Calculated properties

With vdW-DF2, we obtain for a 2D sheet of orthorhombic SiP$_2$ (silicon diphosphide) in Pbam (number of layers: 2) a CBM depth below vacuum of 4.07 eV.
Calculations on a sheet of CdCl2-type NiI2 in R-3m (1 layer) with DFT (LDA) (remark: not the ground state) yield a CBM depth below vacuum of 5.11 eV.
Calculations on a 2D sheet of rhombohedral ZnSnSe$_2$ in R3m (number of layers: 3) with PBE+D3(BJ) (remark: doubtful) yield a CBM depth below vacuum of 3.99 eV.
Calculations on a sheet of W2MoS3Se3 with DFT-r2SCAN (remark: doubtful) yield a CBM depth below vacuum of 3.63 eV.
With DFT-r2SCAN, we obtain for the (010) surface of Al5InN6 in C2/m (13.3 Å film) a CBM depth below vacuum of 3.84 eV.
Calculations on the rhombohedral Pb$_2$CGe(11-20) surface in R3m (film thickness 4.1 Å) with DFT-PBE yield a CBM depth below vacuum of 3.93 eV.
With DFT-PBEsol, we obtain for the (001) surface of GeSiN2O in P21 (19.2 Å film) a CBM depth below vacuum of 3.75 eV.
In the lab, CdS (P63mc) shows an electron affinity of 4.8 eV (single crystal, photoemission). With DFT-r2SCAN, we obtain for the (110) surface of zinc-blende CdS in F-43m (6.2 Å film) a CBM depth below vacuum of 3.95 eV.
With HSE06@PBE, we obtain for the (001) surface of ZnWO4 in P2/c (9.8 Å film) a CBM depth below vacuum of 4.30 eV.
Calculations on a 2D sheet of MoV$_2$O$_8$ with DFT-r2SCAN (remark: doubtful) yield a CBM depth below vacuum of 7.15 eV.
Calculations on the hexagonal HgKSb(11-20) surface in P6$_3$/mmc (film thickness 9.6 Å) with DFT-HSE06 yield a CBM depth below vacuum of 2.90 eV.
With r2SCAN+rVV10, we obtain for the trigonal Zn$_2$CaAs$_2$(10-11) surface in P-3m1 (film thickness 9.7 Å) a CBM depth below vacuum of 3.88 eV.
Calculations on a 2D sheet of Sn$_2$PbBaF$_8$ with HSE03 yield a CBM depth below vacuum of 1.48 eV.
Calculations on the tetragonal CdBaPF(100) surface in P4/nmm (film thickness 6.6 Å) with DFT-HSE06 yield a CBM depth below vacuum of 2.60 eV.
With rev-vdW-DF2, we obtain for the monoclinic ordered Sn$_{0.5}$Ge$_{0.5}$Te(010) surface in Cm (film thickness 8.6 Å) a CBM depth below vacuum of 4.04 eV.
With DFT-PBEsol, we obtain for the fluorite-type barium fluoride(111) surface (film thickness 18.0 Å) a CBM depth below vacuum of 1.12 eV.